* lithium tetrafluoroborate (LiBF4) [Cmcm, no. 63]: a learned potential, on a structure that the potential relaxed and DFT didn't mean atomic volume of the structure optimised with a machine-learned potential and not with DFT 9.89 A^3/atom, E_f (MLIP energy and geometry, not DFT-relaxed) -3.219 eV per atom, MLIP energy above competing phases (MLIP-relaxed structure, no DFT relaxation) -81 meV atom⁻¹; vs observed: LiBF4 (P3121): volume 12.67 Å³/atom (200 K, diffraction); LiBF4 (orthorhombic): formation enthalpy -1876 kJ/mol (298.15 K)